compound; symmetry; system; experiment; method; remark; calculated band gap [eV]
MgCdHF3; Cmcm; on the lattice of MgZnHF3; -; HSE03; -; 6.4
monoclinic V3WSi2Ge2; Pm; +4.5% shear strain between [010] and [100]; -; DFT-LDA; -; 0.0
Zn2GeHfO6; R3; -0.8% biaxial strain in the (0001) plane; -; HSE06 hybrid DFT; -; 4.7
Mo2SSe2Te; P3m1; -; -; HSEsol; doubtful: the step to a band edge, which was taken from another method's bands, may not hold here; 0.0
beta-Sn; I41/amd; -0.8% uniaxial strain along [110]; unstrained Sn (I41/amd): band gap = 0 eV (a metal, no gap); DFT (PBE); -; 0.0
monoclinic AlGaYN3; Cm; -; -; GW (G0W0@PBE); -; 3.5
monoclinic AlGaO3; C2/m; -; AlGaO3 (alloy, R-3c): band gap = 6.45 eV (film, XPS energy-loss onset); HSE06@PBE; -; 5.2
tetragonal SrLi4Se2I2; P4/mmm; +2% uniaxial strain along [110]; -; GW (G0W0@PBE); -; 3.9
hexagonal ordered In0.5Ga0.5S; P6_3mc; -1.5% biaxial strain in the (0001) plane; -; r2SCAN+D3(BJ); -; 1.8
hcp ruthenium; -; +2.25% biaxial strain in the (10-10) plane, other dimensions held; unstrained Ru (hexagonal, P63/mmc): band gap = 0 eV (a metal, no gap); r2SCAN meta-GGA; -; 0.0
monoclinic Nb2LiKO6; C2; +2.4% biaxial strain in the (001) plane, other dimensions held; -; HSE06@PBE; -; 5.3
orthorhombic ordered Na0.25Li0.75H; Pmmm; +0.75% biaxial strain in the (100) plane; -; DFT-LDA; -; 2.9